Calculated properties

Sr$_2$AsCl (R$\bar{3}$m) by DFT-PBEsol (remark: without LO-TO splitting) -> maximum zone-center phonon frequency (no LO-TO splitting) 165 cm-1
AlIn$_4$P$_3$Sb$_2$ (Imm2) by DFT-HSE06 (remark: without LO-TO splitting) -> maximum zone-center phonon frequency (no LO-TO splitting) 370 cm-1
YCe$_3$O (Pm$\bar{3}$m), at 0.5 GPa by DFT-r2SCAN (remark: without LO-TO splitting) -> maximum zone-center phonon frequency (no LO-TO splitting) 345 cm-1
HgRuMo (I4mm) by HSE12s (remark: without LO-TO splitting) -> maximum zone-center phonon frequency (no LO-TO splitting) 260 cm-1
Ga$_2$Mo$_2$C (P6$_3$/mmc) by PET-OMAD-S (machine-learned potential) (remark: without LO-TO splitting) -> maximum zone-center phonon frequency (no LO-TO splitting) 641 cm-1
NiAs-type MgTe, +3% biaxial strain in the (11-20) plane by DFT-r2SCAN (remark: without LO-TO splitting) -> maximum zone-center phonon frequency (no LO-TO splitting) 293 cm-1
rhombohedral Cd₄SSeTe₂ (R3m) by DFT-PBEsol (remark: without LO-TO splitting) -> maximum zone-center phonon frequency (no LO-TO splitting) 264 cm-1
Pt$_2$Nb (Fd$\bar{3}$m) by DFT-HSE06 (remark: without LO-TO splitting) -> maximum zone-center phonon frequency (no LO-TO splitting) 306 cm-1
Ge2Si (I4/mcm) by DFT-PBEsol (remark: without LO-TO splitting) -> maximum zone-center phonon frequency (no LO-TO splitting) 270 cm-1
ZrHfS$_3$Se (Pm), -1% uniaxial strain along [001] by rVV10 (remark: without LO-TO splitting) -> maximum zone-center phonon frequency (no LO-TO splitting) 307 cm-1
stannite-type SnZnCu$_2$S$_4$ by DFT-PBEsol (remark: without LO-TO splitting) -> maximum zone-center phonon frequency (no LO-TO splitting) 343 cm-1 [experiment: SnZnCu2S4 (I-4): highest zone-centre phonon = 352 cm⁻¹ (single crystal, polarised Raman scattering)]
AlTi$_2$N MAX phase, +2% uniaxial strain along [1-100] by DFT-HSE06 (remark: without LO-TO splitting) -> maximum zone-center phonon frequency (no LO-TO splitting) 619 cm-1